At the PBEsol level, cubic Li3Bi (Fm-3m) shows a shear modulus (VRH average) of 23.46 GPa, a Hill Young's modulus EH of 55.85 GPa, an elastic constant C11 of 41.89 GPa, an elastic constant C12 of 24.13 GPa and an elastic constant C44 of 43.90 GPa.
At the PET-MAD-S 1.6 (machine-learned potential) level, Sr₆GeN₂S (P4/mmm) shows an E_form of -1.00 eV/atom.
At the PET-OMat-S (machine-learned potential) level, GaCr₃ (Pm3̄n) shows an E_form of 0.02 eV/atom. When it is measured, the formation enthalpy is -47.2 kJ/mol, or -0.1223 eV/atom (powder, 298 K, direct synthesis calorimetry).
According to SevenNet-l3i5 (machine-learned potential), ordered Mg₀.₆Zn₀.₄O (C2/m) (uniaxial [001] strain of +3%) has an average volume per atom of 10.0 Å³ per atom.
According to PBE+U, GdGaAl4 (P6322) has a highest spin moment of any atom of 6.960 μB.
According to PBE0@PBE, CaNaI₃ (Pnma) has a calculated energy gap of 5.42 eV.
At the PBE level, PbSi₂C₃ (P3m1) shows an E_form of 0.53 eV/atom.
According to r2SCAN, ordered PbHf₀.₅Zr₀.₅O₃ (I4mm) ((110) biaxial strain, ε = -1%) has a relative change in the (110) interplanar spacing of 0.655 %.
According to PET-OMAD-S (machine-learned potential), Ge₂ScSb₃Te₄Se₄ (Cm) (remark: without LO-TO splitting) has a highest Γ-point phonon frequency of 243 cm^-1.
According to CHGNet 0.3.0 (machine-learned potential), ZnFeSSe (Cm) ((001) biaxial strain, ε = +0.8%) (remark: doubtful) has an E(ε) − E(0) of 0.253 meV per atom and an average in-plane stress (tensile positive) of 0.227 GPa.
At the PBE level, Ta (Im-3m) shows a D(E) averaged from about 0.2 eV below to about 0.2 eV above EF of 1.351 states/eV per atom, an average electron speed at the Fermi level of 5.887 10⁵ m/s, a shear modulus (VRH average) of 65.70 GPa, a Hill Young's modulus EH of 177.3 GPa, an elastic constant C11 of 265.7 GPa and an elastic constant C12 of 162.1 GPa. Measurements on it find a shear modulus of 69 GPa (0 K), a Young's modulus of 185 GPa (bcc, 293 K), a C11 of 267 GPa (bcc, single crystal, 298 K) and a C12 of 161 GPa (bcc).
According to PET-MAD-S 1.6 (machine-learned potential), Cs₃Cl₂Br (Immm) has a K0 of 13 GPa.